With HSE06+D3(BJ), we obtain for trigonal MoTiS2Te2 [P3m1] (constrained to the ZrMoS2Te2 lattice) (remark: doubtful) a theoretical bandgap energy of 0.26 eV. In the lab, unstrained ZrTiO4 (alloy, Pbcn) shows a band gap of 3.65 eV (diffuse reflectance at room temperature). Calculations on ZrTiO4 [Pmmm] (+1.2% uniaxial strain along [010]) with PBE0 yield a theoretical lowest direct bandgap of 4.174 eV. With WC, we obtain for trigonal Al3SbAs2 [P-3m1] (P-3m1 atomic arrangement with 33% mixed pairs) a density of states within about 0.4 eV of the Fermi energy of 0.326 states/eV per atom. Calculations on cubic Nb-Co-Cu compound NbCoCu4 [F-43m] ((001) biaxial strain, ε∥ = +3%, ε⊥ = 0) with r²SCAN+rVV10 yield a ΔE vs. the undeformed cell of 28.93 meV/atom and a mean in-plane normal stress in the tension-positive convention of 11.78 GPa. With PBEsol+DMFT, we obtain for SrCoGaO6 [P-31c] a highest long-lived on-site d-electron moment in the paramagnetic (PM) phase of 1.568 Bohr magnetons and a largest instantaneous d-shell magnetic moment of 2.207 Bohr magnetons. Calculations on kyanite (Al2SiO5) [P-1] (-1.2% (100) biaxial strain) with rigid-ion Morse (force field) yield a ΔE vs. the undeformed cell of 3.411 meV/atom and a mean in-plane normal stress in the tension-positive convention of -5.089 GPa. With TASK, we obtain for triclinic C14H14N4O4 [P-1] (P = 2 GPa) (remark: doubtful) a CBM effective mass of 2.58 m₀. Calculations on cubic Li-In compound LiIn3 [Pm-3m] with HSE06 yield a density of states within about 0.4 eV of the Fermi energy of 0.322 states/eV per atom. As measured, UCuAs2 (P4/nmm) has a net moment of 0.318 μB/atom (by magnetic measurements, on a single crystal). Calculations on UCuAs2 [P4/nmm] (+1.5% biaxial strain in the (001) plane) with LDA yield a net magnetic moment μ of 0.51 μB per atom. With MACE-MPA-0 (machine-learned potential), we obtain for trigonal NbTaZnBa3O9 [P3m1] a lowest zone-centre optic mode frequency (negative when imaginary) of 84.53 cm⁻¹. Calculations on trigonal Nb-W-Mn compound NbWMn4 [P-3m1] (+2% (0001) biaxial strain) with PET-MAD-S 1.6 (machine-learned potential) yield a ΔE vs. the undeformed cell of 9.661 meV/atom and a mean in-plane normal stress in the tension-positive convention of 5.626 GPa. With PBEsol, we obtain for tetragonal ordered InAs0.5P0.5 [P4/mmm] ([001]–[110] shear strain: +2.25%) a theoretical bandgap energy of 0.00 eV. Calculations on Ni3C [P6322] (+2.25% biaxial strain in the (10-10) plane) with PBEsol yield a V/N of 9.7 Å3/atom. Calculations on monoclinic Ge2Te5 [C2/m] with PBEsol yield a V/N of 29.6 Å3/atom. Calculations on orthorhombic Mn-Al-Sn compound Mn3Al2Sn [Cmmm] with HSEsol yield a density of states within about 0.2 eV of the Fermi energy of 0.414 states/eV per atom, a spin polarisation in the vicinity of the Fermi level of -57.06 % and a largest atomic spin magnetic moment of 3.540 Bohr magnetons. With PBEsol, we obtain for cubic Li-Pd-Al compound Li2PdAl [F-43m] a bulk modulus of 75 GPa.